{"formula": "trigonal Se", "sg": "P3121", "case": "+2% uniaxial strain along [0001]", "xc": "HSE06+D3(BJ)", "calculated band gap E_g [eV]": 1.26, "observed": "unstrained Se (hexagonal selenium, P3121): band gap 1.8 eV (quoted experimental value)"}
{"formula": "Ba3 Fe2 O9 Pb1", "sg": "P-3m1", "xc": "PBEsol+DMFT", "remark": "not the ground state", "calculated band gap E_g [eV]": 0.00}
{"formula": "1T-VSe2", "case": "+0.8% biaxial strain in the (0001) plane", "xc": "HSE06+D3(BJ)", "calculated band gap E_g [eV]": 0.00}
{"formula": "L21 MnCo2Al", "case": "+1.6% biaxial strain in the (001) plane, other dimensions held", "xc": "HSE", "calculated band gap E_g [eV]": 0.00}
{"formula": "Al1 In1 N3 Sc1", "sg": "P3m1", "xc": "DD-PBE0", "calculated band gap E_g [eV]": 2.56}
{"formula": "HgO", "sg": "P63mc", "xc": "PBEsol+D3(BJ)", "calculated band gap E_g [eV]": 0.00, "observed": "HgO (montroydite, Pnma): band gap 1.9 eV"}
{"formula": "B1 C2 Mg2", "sg": "I4/mmm", "xc": "HSE", "calculated band gap E_g [eV]": 0.00}
{"formula": "Ag2 Ba1 Te2", "sg": "I4/mmm", "xc": "r²SCANh", "calculated band gap E_g [eV]": 1.57}
{"formula": "La4O4TeS", "sg": "Cmmm", "case": "-0.8% biaxial strain in the (100) plane", "xc": "B3PW91", "calculated band gap E_g [eV]": 3.70}
{"formula": "Hg1 O3 Sr2", "sg": "R-3m", "case": "on the lattice of Ba2HgO3", "xc": "GGA-PBEsol", "calculated band gap E_g [eV]": 1.99}
{"formula": "C1 N4 V2 Zr3", "sg": "P3m1", "xc": "HLE17", "calculated band gap E_g [eV]": 0.00}
{"formula": "Cu1 Ge2 Hf1 Pd1", "sg": "I-4m2", "xc": "HSE03", "calculated band gap E_g [eV]": 0.00}
{"formula": "Al3 Ni1 W2", "sg": "R-3m", "case": "-4.5% uniaxial strain along [0001], other dimensions held", "xc": "OFR2", "calculated band gap E_g [eV]": 0.00}
{"formula": "ordered YP0.25Sb0.75", "sg": "Cmmm", "case": "on the lattice of Sc4PSb3", "xc": "HSE", "calculated band gap E_g [eV]": 0.00}
{"formula": "MgCd3SeTe3", "sg": "P3m1", "case": "+0.75% uniaxial strain along [11-20]", "xc": "HSE", "calculated band gap E_g [eV]": 1.39}
{"formula": "H6 Lu1 Na1 Ru1", "sg": "F-43m", "case": "+2.25% shear strain between [110] and [001]", "xc": "HSE", "calculated band gap E_g [eV]": 4.04}
{"formula": "PbBr3", "sg": "C2/m", "xc": "DSH+SOC", "calculated band gap E_g [eV]": 3.22}
{"formula": "Rb2NaLiZn2O4", "sg": "Cm", "xc": "PBE0", "calculated band gap E_g [eV]": 4.02}
{"formula": "Au", "case": "+3% uniaxial strain along [001]", "xc": "HISS", "calculated band gap E_g [eV]": 0.00, "observed": "unstrained Au (Fm-3m): band gap 0 eV (a metal, no gap)"}
{"formula": "ordered InP0.25Sb0.75", "sg": "R3m", "case": "-1.5% biaxial strain in the (0001) plane", "xc": "HSE", "calculated band gap E_g [eV]": 0.00}
{"formula": "ordered Hg0.2Zn0.8Te0.8S0.2", "sg": "I-4", "xc": "DD-r²SCANH+SOC", "calculated band gap E_g [eV]": 1.75}
{"formula": "ordered Hf0.5Zr0.5GeO4", "sg": "I-4m2", "case": "-0.8% biaxial strain in the (100) plane", "xc": "HSE", "calculated band gap E_g [eV]": 6.42}
{"formula": "Rb3K2I5", "sg": "Immm", "xc": "HSEsol", "calculated band gap E_g [eV]": 4.05}
{"formula": "ordered Hf0.75Zr0.25S2", "sg": "Pm", "xc": "rVV10", "calculated band gap E_g [eV]": 0.86}